Ba2PdRhSn4 in Amm2 was studied in PBEsol+SOC (remark: doubtful: the k-mesh, or the interpolation on it, may be too coarse), where its density of states within about 0.2 eV of the Fermi energy equals 0.463 states/eV per atom.
Ca3CuRh in P21/m ((100) in-plane biaxial strain of -0.8%) was studied in AM05 (remark: doubtful), where its density of states within about 0.2 eV of the Fermi energy equals 0.367 states/eV per atom.
iridium monosilicide (IrSi) in Pm-3m (lattice fixed to that of CoSi) was studied in HSE06, where its density of states within about 0.2 eV of the Fermi energy equals 0.687 states/eV per atom and its mean Fermi velocity ⟨vF⟩ equals 6.308 10⁵ m/s.
Within LDA, Ag4AlSc5 in P4/mmm (+1.5% (100) biaxial strain, out-of-plane dimension fixed) is found to have a density of states within about 0.2 eV of the Fermi energy of 0.790 states/eV per atom, a strain energy Es of 5.225 meV per atom and an average of the two in-plane principal stresses (tension taken as positive) of 2.920 GPa.
Within PBEsol, MoSnV2 in Ama2 is found to have a density of states within about 0.2 eV of the Fermi energy of 0.644 states/eV per atom.
Within r²SCAN, Co3Mn in P63/mmc (+2% (0001) biaxial strain, out-of-plane dimension fixed) is found to have a density of states within about 0.2 eV of the Fermi energy of 0.952 states/eV per atom, a spin polarisation near the Fermi level of -69.83 % and a largest local magnetic moment (spin contribution) of 3.558 μ_B. In the lab, unstrained Co0.75Mn0.25 (alloy, Fm-3m) shows an ordered moment of 0.6 μB (for Co, average moment).
Within PBEsol, Al3Cr in I4/mmm (remark: not the ground state) is found to have a density of states within about 0.2 eV of the Fermi energy of 0.481 states/eV per atom, a spin polarisation near the Fermi level of 17.66 %, a largest local magnetic moment (spin contribution) of 2.088 μ_B, a magnetocrystalline anisotropy K per atom (K > 0 for an easy axis) of 0.008 meV per atom, a MAE per unit volume (positive for easy-axis anisotropy) of 0.089 MJ/m³ and a μ_orb of the most magnetic element of -0.006 μ_B.
Within LDA, Ag3Sn4 in P-3m1 (remark: doubtful: the average over energy may be far from the value at the Fermi level itself, and can even change the other way) is found to have a density of states within about 0.2 eV of the Fermi energy of 0.410 states/eV per atom.
Within LDA, 2H-niobium ditelluride in P63/mmc is found to have a density of states within about 0.2 eV of the Fermi energy of 1.007 states/eV per atom.
Within rev-vdW-DF2, HfPt2Se4Te2 in Cm ((001) in-plane biaxial strain of -2%) is found to have a density of states within about 0.2 eV of the Fermi energy of 0.275 states/eV per atom, a strain energy Es of 6.665 meV per atom and an average of the two in-plane principal stresses (tension taken as positive) of -2.163 GPa.
Within r²SCAN, Bi2Hf5N3 in R-3m (lattice fixed to that of Hf5In2N3) is found to have a density of states within about 0.2 eV of the Fermi energy of 0.401 states/eV per atom.
Within HSE06, TaAu6Sb in P4/mmm is found to have a density of states within about 0.2 eV of the Fermi energy of 0.590 states/eV per atom, an elastic stiffness constant C11 of 128.5 GPa, an elastic stiffness constant C12 of 139.9 GPa, an elastic stiffness constant C13 of 129.0 GPa, an elastic stiffness constant C33 of 130.3 GPa and an elastic stiffness constant C44 of 7.79 GPa.
BaAuSn3 in I4mm (-2% biaxial strain in the (001) plane) was studied in PBEsol, where its density of states within about 0.2 eV of the Fermi energy equals 0.232 states/eV per atom, its strain energy Es equals 5.570 meV per atom and its average of the two in-plane principal stresses (tension taken as positive) equals -1.742 GPa.
HfS2Zr in Pmma was studied in PBEsol, where its density of states within about 0.2 eV of the Fermi energy equals 0.366 states/eV per atom.
LaMgPd in P-62m was studied in LAK, where its density of states within about 0.2 eV of the Fermi energy equals 0.701 states/eV per atom.
Within PBEsol+SOC, Co2Fe2Ga in R-3m is found to have a density of states within about 0.2 eV of the Fermi energy of 0.564 states/eV per atom, a largest local magnetic moment (spin contribution) of 2.422 μ_B and a magnitude of the largest atomic orbital magnetic moment of 0.055 μ_B.
BCIn2Ir2Rh4 in I4/mmm was studied in SCAN, where its density of states within about 0.2 eV of the Fermi energy equals 0.499 states/eV per atom.
Within r2SCAN+SOC, C15 Ir2La is found to have a density of states within about 0.2 eV of the Fermi energy of 0.606 states/eV per atom.
Within rVV10, W3S2 in I4/mmm is found to have a density of states within about 0.2 eV of the Fermi energy of 0.832 states/eV per atom.
Within PBEsol, NiPd2Sn4 in C2/m is found to have a density of states within about 0.2 eV of the Fermi energy of 0.384 states/eV per atom.
Within r²SCAN, BSiTi3 in Cmcm (at 6 GPa) is found to have a density of states within about 0.2 eV of the Fermi energy of 0.624 states/eV per atom.
Mn3Ta5 in P4/mmm was studied in LDA, where its density of states within about 0.2 eV of the Fermi energy equals 0.389 states/eV per atom.
Within r²SCAN, Co4MoNi2W in Cmmm (+2.4% (010) biaxial strain, out-of-plane dimension fixed) is found to have a density of states within about 0.2 eV of the Fermi energy of 1.151 states/eV per atom, a strain energy Es of 23.96 meV per atom and an average of the two in-plane principal stresses (tension taken as positive) of 13.09 GPa.
Within PBEsol, As6Mo2NbTa in Cm is found to have a density of states within about 0.2 eV of the Fermi energy of 0.470 states/eV per atom.